Calculations on tetragonal WAl₈ (#139) (ε_biax = +2% in the (001) plane) with r²SCAN+rVV10 yield a mean atomic volume of 15.8 Å³/atom. Calculations on fcc Ir (Fm-3m) with MEAM (force field) yield a mean atomic volume of 14.2 Å³/atom. As measured, it has a volume of 14.15 Å³/atom (diffraction). With r2SCAN, we obtain for cubic Ni₄CrSe₈ (#216) (remark: not the ground state; doubtful: the cells may be in different spin or electronic states, so their differences needn't come from the stated change) a mean atomic volume of 19.9 Å³/atom. With PBEsol, we obtain for tetragonal Cd₅Se₄Te (#139) a mean atomic volume of 23.4 Å³/atom. With rVV10, we obtain for C18H12N4 (P-1) (at 1.5 GPa) a mean atomic volume of 9.6 Å³/atom. Experiment gives C18H12N4 (P-1) at ambient pressure a volume of 11.19 Å³/atom (295 K, diffraction). Calculations on cubic VF₃Cl (#221) with LAK yield a mean atomic volume of 12.5 Å³/atom. Calculations on Y3AlTe6 (R-3) with SG4 yield a mean atomic volume of 30.5 Å³/atom. With PET-OMat-S (machine-learned potential), we obtain for trigonal Ta₂TiSiC₄ (#156) a mean atomic volume of 13.1 Å³/atom. With PBEsol, we obtain for rhombohedral Pb₃SnMgTe₅ (#160) (-2% uniaxial strain parallel to [112̄0]) a mean atomic volume of 31.3 Å³/atom. Calculations on Fe5Co2Ni (R3m) with HSE06 yield a mean atomic volume of 12.0 Å³/atom. Calculations on hexagonal Sc₆CuTeSe (#189) with PET-OMat-S (machine-learned potential) yield a mean atomic volume of 21.1 Å³/atom. With r²SCAN+D4, we obtain for orthorhombic CsAgZnSe₂ (#67) a mean atomic volume of 28.8 Å³/atom. With r2SCAN, we obtain for monoclinic Ta₃WAs₄ (#8) a mean atomic volume of 17.5 Å³/atom. With rev-vdW-DF2, we obtain for Ga2AlB3N6 (P-62m) a mean atomic volume of 12.6 Å³/atom. Calculations on trigonal TiRuPt₂Si₅ (#156) (+0.75% uniaxial strain parallel to [0001]) with r2SCAN yield a mean atomic volume of 15.9 Å³/atom. Calculations on C4H16B5NO11 (P1) (+0.75% biaxial strain in the (001) plane) with rVV10 (remark: doubtful: the cell isn't fully relaxed) yield a mean atomic volume of 9.4 Å³/atom. As measured, unstrained C4H16B5NO11 (P1) has a volume of 9.50 Å³/atom (120 K, diffraction).